DFT results

MnAu7 (Fm-3m), on the lattice of MnRh7 by HSE06 => magnetic moment 0.00 μ_B/atom
Sr4Co6WO16 (Fmm2) by r2SCAN => magnetic moment 0.00 μ_B/atom
Pd9CoMn2 (#139), I4/mmm chemical order, 67% hetero-pairs by EV93 => magnetic moment 1.03 μ_B/atom
NiPt4Fe5 (#123) by OFR2 => magnetic moment 1.67 μ_B/atom
Pt3Co (#59) by PBEsol => magnetic moment 0.78 μ_B/atom [experiment: Co0.25Pt0.75 (Pm-3m): saturation moment per atom = 0.61 μB]
Pd5Pt2Fe2Mn (#99), same cell size and shape as MnFe2Pt2Ni5 by optB88-vdW => magnetic moment 0.73 μ_B/atom
NdGdO2 (#166) by rMS-RPBEl => magnetic moment 2.63 μ_B/atom
GaMnSr (#129) by r2SCAN => magnetic moment 1.28 μ_B/atom
Fe4MoTa (#164) by TM (remark: doubtful) => magnetic moment 0.54 μ_B/atom
Sr2MnReO6 (Fm-3m), at 8 GPa by BEEF-vdW (remark: doubtful) => magnetic moment 0.15 μ_B/atom [experiment: Sr2MnReO6 (double perovskite, P21/c) at ambient pressure: saturation moment per atom = 0.28 μB (4.2 K, at 5 T)]
Pd6CoFe (#123) by PBEsol+SOC => magnetic moment 0.89 μ_B/atom
Ni2CuPtFe (#6), Pm chemical order, 43% hetero-pairs by PBEsol => magnetic moment 0.79 μ_B/atom
CrPd5Te (P4/mmm) by TM => magnetic moment 0.00 μ_B/atom
ZnCuAl4O8 (F-43m), at 8 GPa by PBEsol => magnetic moment 0.07 μ_B/atom
Nb2CrHfC4 (#12) by r2SCAN => magnetic moment 0.28 μ_B/atom
Al3AgMn2 (#123), uniaxial strain ∥ [001]: -3% by PBEsol => magnetic moment 0.65 μ_B/atom
PuNi2Si2 (I4/mmm) by r²SCAN+SOC => magnetic moment 0.04 μ_B/atom
MnGa2BiO8 (Cmmm), on the lattice of MnGa2SbO8 by TM => magnetic moment 0.17 μ_B/atom
Cu3Ti2 (#139), +1.5% shear, axes [001] and [100] by HISS => magnetic moment 0.39 μ_B/atom
Ni5Co4FeMn2 (#25) by BEEF-vdW => magnetic moment 1.32 μ_B/atom
Sc5CoGa4 (P4/mmm), -1% biaxial strain in the (001) plane by LDA (VWN) => magnetic moment 0.05 μ_B/atom
SnFe (#191) by MS2 => magnetic moment 0.98 μ_B/atom
SnCo4Mn3 (#123) by SOGGA => magnetic moment 1.63 μ_B/atom
Fe2Sb3 (#167), (0001) plane strained biaxially by -1.5% by rVV10 => magnetic moment 0.26 μ_B/atom
Pb2FeLiO6 (#87) by r2SCAN => magnetic moment 0.18 μ_B/atom
TlGdS2 (#166) by ωB97X => magnetic moment 1.75 μ_B/atom
CoNi7B4 (Cmm2) by LDA => magnetic moment 0.00 μ_B/atom
D023 MnPd3 (I4/mmm) by optB86b-vdW (remark: not the ground state) => magnetic moment 1.14 μ_B/atom
Fe7Nb6 (#166), at 8 GPa by HISS => magnetic moment 1.24 μ_B/atom
Cr2AgSe4 (Fd-3m), spins up-up-down-down by PBEsol => magnetic moment 0.00 μ_B/atom
GaAlMn2Ge2 (#74), AFM, alternating (110) planes by PBEsol => magnetic moment 0.00 μ_B/atom
Mn2IrCo2PdGa2 (P-4m2), at 2 GPa by optB86b-vdW => magnetic moment 1.13 μ_B/atom